Crystal	Symmetry	System	experiment	Theory	Result
Hf2CuAl3	R-3m	(0001) surface	-	r2SCAN+rVV10	surface formation energy 2.33 J/m2
Bi2S3	R-3m	-	Bi2S3 (Pnma): volume 25.36 Å³/atom (diffraction)	HSE06+D3	average volume per atom 24.8 A^3/atom
Al2MgTe2S2	R-3m	-	-	a fit to the RPA's screening (on r2SCAN's bands)	range-separation parameter μ 1.17 Å⁻¹
SnNiTh	F-43m	element: Ni	-	r2SCAN, harmonic	softest optical mode frequency at the Γ point (r2SCAN, negative for an unstable mode) 141 cm⁻¹; highest Γ-point phonon frequency without LO-TO splitting (r2SCAN) 153 cm⁻¹; lowest cell-doubling phonon frequency (r2SCAN, negative if imaginary) 66 cm⁻¹; softest unstable phonon frequency calculated with the r2SCAN functional (negative, or 0 if there is none) 0 cm⁻¹; r²SCAN maximum phonon frequency ω_max 165 cm⁻¹; average phonon frequency (r2SCAN) 122 cm⁻¹
Sr3Ge2Sb4	P21/c	-	-	r2SCAN+rVV10	lowest optical phonon frequency at Γ 28 cm⁻¹; highest zone-centre vibrational frequency including the LO shift 251 cm⁻¹; maximum principal static relative permittivity 18.6
GaInAg2Te4	I-4	temperature: 300, mass of: Ag, mass: 63.5	-	Boltzmann equation in r2SCAN+rVV10, with Ag's mass set to 63.5	share of κ_lat due to interband phonon tunnelling at 300 K (r2SCAN, Boltzmann equation, mass substitution on one element) 5.12 %; four-phonon scattering fraction for heat-carrying modes at 300 K from the Boltzmann transport equation with r2SCAN and an altered atomic mass for one element 28.0 %; phonon MFP at 50% κL accumulation at 300 K from the r2SCAN BTE with the atomic mass of one element modified 47.7 nm; κph,a (300 K, r2SCAN BTE, modified mass for one atomic species) 1.89 W/(m·K); r2SCAN lattice thermal conductivity κ_lat in the b direction at 300 K from the Boltzmann transport equation with one element's mass altered 1.89 W/(m·K); phonon thermal conductivity in the c direction at 300 K from the BTE with r2SCAN force constants and one element assigned a different mass 1.74 W/(m·K)
SiSe2	P21/c	-	-	Boltzmann equation in r2SCAN+rVV10	off-diagonal fraction κOD/κL at 300 K (BTE, r2SCAN) 10.29 %; κph anisotropy ratio (max/min, 300 K, r2SCAN-BTE) 2.78; minimum over directions of the lattice thermal conductivity (LTC) at 300 K using r²SCAN with a dispersion correction 0.621 W/(m·K); mean phonon Γ/ω (r2SCAN+vdW, 300 K) 1.3 %; κl,avg (300 K, phonon BTE, r2SCAN) 1.21 W/(m·K)
CsNaTe	P4/nmm	-	-	strained cells' stresses (r2SCAN+rVV10)	longitudinal modulus CL as entered in AMSET 27 GPa
CuBiAg2Se4	I-4	-	-	PBEsol	K0 59 GPa
C3H8ON2F	P1	-	-	the Bethe-Salpeter equation (on r2SCAN's bands)	lowest singlet exciton binding energy from the Bethe–Salpeter equation 3.590 eV; singlet–triplet energy gap ΔEST 396.6 meV; polarization-maximized oscillator strength of the lowest bright excitonic transition 2.6 per nm³; first bright exciton's total oscillator strength 0.86 per nm³; energy of the first non-dark singlet exciton relative to the lowest singlet 419 meV; E(first bright exciton) − E(S1) 1911 meV
LuGeO3Cl	C2/m	-	-	Boltzmann equation in r2SCAN	off-diagonal fraction κOD/κL at 300 K (BTE, r2SCAN) 5.02 %; κph anisotropy ratio (max/min, 300 K, r2SCAN-BTE) 2.76; worst-direction phonon thermal conductivity kph at 300 K (Boltzmann transport, r2SCAN) 2.28 W/(m·K); average phonon broadening relative to mode frequency at 300 K from the BTE with the r2SCAN functional 1.95 %; r2SCAN direction-averaged lattice thermal conductivity κL at 300 K 4.6 W/(m·K)
In3CdAsTe4	P1	-	-	r2SCAN+rVV10	K0 33 GPa
AlGa2AsSe3	P1	-	-	HSEsol	theoretical direct gap Eg^dir 2.02 eV; ρ 4.84 g/cc; ΔE vs. competing phases 59 meV/atom
CaB2O4(I)	-	-	formation enthalpy -2031 kJ/mol (orthorhombic)	r2SCAN0	ΔEf -2.96 eV atom⁻¹
alpha-Al2O3	R-3c	-	thermal conductivity 35 W/(m K) (α, ceramic, 273 K)	Boltzmann equation in r2SCAN	off-diagonal fraction κOD/κL at 300 K (BTE, r2SCAN) 1.71 %; κph anisotropy ratio (max/min, 300 K, r2SCAN-BTE) 1.10; κ_lat along the lowest-conductivity axis (T = 300 K, r²SCAN) 34.64 W/(m·K); average phonon broadening relative to mode frequency at 300 K from the BTE with the r2SCAN functional 0.73 %; κl,avg (300 K, phonon BTE, r2SCAN) 35.81 W/(m·K)
Na3LuP2O8	Pnnm	-	-	r2SCAN0	total magnetic moment per atom 0.00 μB per atom